When MgSb (magnesium antimonide) (Pbca) is calculated with r2SCAN+rVV10 (remark: without LO-TO splitting), the top zone-centre optical mode is 281 cm-1. We ran r2SCAN meta-GGA on YScO3 (P63cm) (remark: without LO-TO splitting) and found that its top zone-centre optical mode is 706 cm-1. We ran r2SCAN meta-GGA on AgZn₃GaS₅ (silver zinc gallium sulfide) (P1) (remark: without LO-TO splitting) and found that its top zone-centre optical mode is 369 cm-1. When LiRhS2 (P-3m1) is calculated with r2SCAN meta-GGA (remark: without LO-TO splitting), the top zone-centre optical mode is 324 cm-1. We ran r2SCAN+rVV10 on AlCuP₂Se₆ (R3) (remark: without LO-TO splitting) and found that its top zone-centre optical mode is 486 cm-1. When cubic PtBaAs is calculated with r2SCAN+rVV10 (remark: without LO-TO splitting), the top zone-centre optical mode is 236 cm-1. We ran r2SCAN meta-GGA on Sr₂MnN₃ (strontium manganese nitride) (P1̄) (remark: without LO-TO splitting) and found that its top zone-centre optical mode is 838 cm-1. We ran r2SCAN meta-GGA on AgNb₂O₆ (silver niobium oxide) (P2₁/c) (remark: without LO-TO splitting) and found that its top zone-centre optical mode is 875 cm-1. When AlWO4 (C2/m) is calculated with r2SCAN+U (remark: without LO-TO splitting), the top zone-centre optical mode is 895 cm-1. We ran r2SCAN+rVV10 on SrBiCuSe₃ (strontium bismuth copper selenide) (P2₁/m) (remark: without LO-TO splitting) and found that its top zone-centre optical mode is 184 cm-1. We ran r2SCAN+U on Y₂NiF₈ (yttrium nickel fluoride) (C2/m) (remark: without LO-TO splitting) and found that its top zone-centre optical mode is 592 cm-1. When double perovskite Ca₂NaIO₆ is calculated with r2SCAN meta-GGA (remark: without LO-TO splitting), the top zone-centre optical mode is 717 cm-1. As measured, it has a highest zone-centre phonon of 721 cm⁻¹ (powder, Raman spectroscopy).